{"formula": "monoclinic HfZrTi2O8", "sg": "Pm", "xc": "GLLB-SC", "theoretical E_gap [eV]": 6.0}
{"formula": "high quartz (silicon dioxide)", "experiment": "SiO2 (rutile (stishovite), P42/mnm): highest zone-centre phonon = 967 cm⁻¹ (Raman scattering)", "xc": "PET-MAD-S 1.6 (machine-learned potential)", "remark": "without LO-TO splitting", "highest phonon wavenumber at q = 0 (without LO–TO splitting) [cm^-1]": 1153}
{"formula": "hexagonal K2Hg2PSb", "sg": "P-6m2", "case": "lattice parameters set to K2Hg2AsSb values", "xc": "GGA-PBEsol", "nearest-neighbor distance averaged over all atoms [Å]": 2.998, "mean distance between the phosphorus site and the 3 closest atoms [Å]": 2.704}
{"formula": "alpha-quartz GeO2", "sg": "P3221", "case": "+3% biaxial strain in the (0001) plane, other dimensions held", "xc": "LAK", "electron band mass [m_e]": 0.40}
{"formula": "orthorhombic Pb2SnTiO6", "sg": "Pmm2", "case": "+1.6% biaxial strain parallel to (001)", "xc": "GGA-PBEsol", "theoretical E_g^dir [eV]": 1.695}
{"formula": "InGaAl2As2Sb2", "sg": "Pm", "xc": "GGA-PBE", "energy per atom referenced to the Fmm2 atomic arrangement [meV/atom]": 4.413}
{"formula": "FePtPdNi", "sg": "Pmmm", "case": "-0.75% biaxial strain in the (010) plane", "xc": "LDA", "net spin moment [μ_B/atom]": 1.1}
{"formula": "Sn2GeSiO8", "sg": "C2", "xc": "GGA-PBE", "heat of formation [eV per atom]": -1.8}
{"formula": "ZrTi5", "sg": "P-6m2", "case": "at 20 GPa", "xc": "WC", "mean atomic volume [Å³ per atom]": 15}
{"formula": "rhombohedral TiVCSi", "sg": "R3m", "xc": "MACE-MPA-0 (machine-learned potential)", "mean atomic volume [Å³ per atom]": 12}
{"formula": "tetragonal Sc4Te", "sg": "P-42_1c", "xc": "PET-OMat-S (machine-learned potential)", "remark": "without LO-TO splitting", "highest phonon wavenumber at q = 0 (without LO–TO splitting) [cm^-1]": 251}
{"formula": "triclinic TlKAs2F12", "sg": "P-1", "xc": "GGA-PBEsol", "Θ_D (elastic) [K]": 160.7}
{"formula": "ScInN2", "sg": "P3m1", "xc": "HSEsol", "theoretical E_g^dir [eV]": 2.298}
{"formula": "monoclinic HfZrNi2Si4", "sg": "Pm", "xc": "PET-OMat-S (machine-learned potential)", "G_H [GPa]": 59.78, "E_Hill [GPa]": 157.2}
{"formula": "Mg4I5Br3", "case": "two-dimensional (2D) nanosheet, ε_biax = +3% in plane", "xc": "HSE06@PBE", "theoretical E_gap [eV]": 4.7}
{"formula": "δ-titanium mononitride", "case": "under uniaxial strain of +1% in the [001] direction", "xc": "MEAM (force field)", "remark": "without LO-TO splitting", "highest phonon wavenumber at q = 0 (without LO–TO splitting) [cm^-1]": 553}
{"formula": "orthorhombic VMnB", "sg": "Fmmm", "case": "lattice parameters set to NbMnB values", "xc": "GGA-PBE", "mean density of states in a window of roughly ±0.2 eV centred on E_F [states/eV per atom]": 0.937, "spin polarisation of the electronic states near the Fermi level [%]": 31.08, "highest spin magnetic moment among all atomic sites [μ_B]": 1.229}
{"formula": "trigonal Ti2Ni2Cu2Al9", "sg": "P3m1", "xc": "EAM (force field)", "C11 [GPa]": 64.54, "C12 [GPa]": 83.71, "C13 [GPa]": 53.05, "C33 [GPa]": 101.4, "C44 [GPa]": 8.98}
{"formula": "Co4NiSi10", "sg": "R-3m", "case": "+3% biaxial strain in the (0001) plane", "xc": "GGA-PBEsol", "mean atomic volume [Å³ per atom]": 13}
{"formula": "trigonal Co2AlSi2", "sg": "P-3m1", "case": "+3.38% [11-20]/[0001] shear strain", "xc": "GGA-PBE", "nearest-neighbor distance averaged over all atoms [Å]": 2.291, "shortest Al–neighbor distance in the first coordination shell [Å]": 2.386, "distance from aluminum to the furthest atom in its first coordination sphere [Å]": 2.395}
{"formula": "orthorhombic calcium carbonate", "sg": "Pnma", "xc": "PBE0@PBE", "theoretical E_gap [eV]": 7.7}
{"formula": "ferroelectric lithium tantalate", "sg": "R3c", "case": "+0.75% biaxial strain parallel to (0001)", "xc": "GGA-PBEsol", "ε_⊥ (normal to the (0001) plane) [%]": -0.454}
{"formula": "orthorhombic SrCaTi2O6", "sg": "Imm2", "xc": "SevenNet-l3i5 (machine-learned potential)", "mean atomic volume [Å³ per atom]": 12}
{"formula": "Ti2CN", "sg": "R-3m", "xc": "GGA-PBEsol", "mean density of states in a window of roughly ±0.2 eV centred on E_F [states/eV per atom]": 0.310, "average Fermi velocity [10⁵ m/s]": 6.313}